First-principles data

* mercury phosphide (HgP₂) (P6₃/mmc), +1% biaxial strain in the (0001) plane: HSE06+D3 calculated smallest direct gap 0.683 eV, E_strained − E_unstrained 1.774 meV per atom, half-trace of the in-plane stress tensor (compression negative) 1.317 GPa
* As₃Be₂GePSn (P1), at 1 GPa: GGA-PBEsol calculated smallest direct gap 0.831 eV
* C₁₀H₈N₂S₂ (P2₁/c), at 1 GPa: HSE06+D3 calculated smallest direct gap 3.893 eV, mh* (harmonic average over directions) 1.152 m₀
* Rb2TlCl5 (I4mm): HSE calculated smallest direct gap 3.667 eV, median of the optical transition energies 10.26 eV
* As₂AuIn₃S₂ (P4̄m2): TPSSh (remark: doubtful: the run may have ended in a false, metastable or unconverged electronic or spin state) calculated smallest direct gap 0.275 eV
* monoclinic Ba₂BiO₆Ta, +1% uniaxial strain along [100]: GGA-PBEsol calculated smallest direct gap 2.455 eV; vs experimental value: Ba2BiO6Ta (R-3): band gap 3.2 eV (film, 40 nm, optical absorption)
* ε-I₄Te, -1.2% biaxial strain in the (001) plane: HSE06+D3 (remark: doubtful: the step to a band edge, which was taken from another method's bands, may not hold here) calculated smallest direct gap 2.507 eV
* As₂Ba₄NPZn₂ (Pm): r2SCAN50 calculated smallest direct gap 3.370 eV